Simulation summary

zirconium niobium nitride (ZrNbN2) in Pmm2
functional: GGA-PBE
density of states within about 0.2 eV of the Fermi level: 0.529 states/eV per atom
mean Fermi velocity: 3.316 10⁵ m/s

Eu-Bi compound EuBi3 in P4/mmm
functional: GGA-PBEsol
remark: doubtful
density of states within about 0.4 eV of the Fermi level: 1.121 states/eV per atom

wurtzite cadmium(II) sulfide in P63mc, +2.4% biaxial strain in the (0001) plane, other dimensions held
functional: GGA-PBEsol
lowest optical phonon at the zone centre (negative if imaginary): 46.01 cm⁻¹

hafnium mononitride (HfN) in P63/mmc, +3.6% uniaxial strain along [0001]
functional: GGA-PBEsol
mean transverse strain: -0.719 %

niobium tungsten molybdenum sulfide (NbWMo2S8) in Imm2
functional: rev-vdW-DF2
remark: doubtful: it includes the strain energy of another functional's geometry
formation energy: -1.08 eV per atom

Pt-Ni-Al compound Pt3NiAl4 in R3, +1% uniaxial strain along [1-100]
functional: PET-MAD-S 1.6 (machine-learned potential)
volume: 14.0 Å³ per atom

As2Ga3Sb in I-4m2
functional: r²SCAN
bulk modulus: 66 GPa

hcp Co in P63/mmc
functional: GGA-PBE
remark: without LO-TO splitting
highest zone-center phonon: 236 cm⁻¹

sodium copper telluride (NaCuTe) in P4/nmm
functional: PET-OMAD-S (machine-learned potential)
volume: 22.1 Å³ per atom
lab value: volume 22.73 Å³/atom (diffraction)

Ta-W-Mo compound TaW2Mo2 in Cm
functional: MS2
remark: doubtful: it includes the strain energy of another functional's geometry
formation energy: -0.09 eV per atom

M'-yttrium tantalate in P2/c, -2.4% biaxial strain in the (001) plane
functional: GGA-PBE
electron effective mass: 1.86 electron masses

arsenolite (As2O3) in Fd-3m
functional: HSE06@PBE
calculated smallest direct gap: 5.479 eV
lab value: band gap 4.0 eV (senarmontite type)

AlN in Fm-3m
functional: MEAM (force field)
bulk modulus: 276 GPa
lab value: bulk modulus 295 GPa (powder, diamond anvil cell equation of state)

magnesium copper oxide (MgCuO2) in Cm
functional: GGA-PBE
mean distance from the Cu site to its 4 nearest neighbours: 1.995 Å

lithium scandium vanadium sulfide (LiScVS4) in P2/m
functional: GGA-PBEsol
density of states within about 0.2 eV of the Fermi level: 0.542 states/eV per atom
spin polarisation near the Fermi level: 91.92 %
largest spin moment on one atom: 1.038 μB

Pd3Nb2Se8 in Pbam
functional: PET-MAD-S 1.6 (machine-learned potential)
volume: 23.7 Å³ per atom